Calculated properties

Experimentally, TiFe2Si (full Heusler L2_1, Fm-3m) has a band gap of 0.4 eV (film, 300 K, optical absorption). With DFT-r2SCAN, we obtain for TiFe2Si (space group Fm-3m) a calculated smallest direct gap of 0.806 eV.
Calculations on B3AlP3As (space group Pmm2) with GFN1-xTB (tight binding) yield a volume of 14.3 Å³/atom.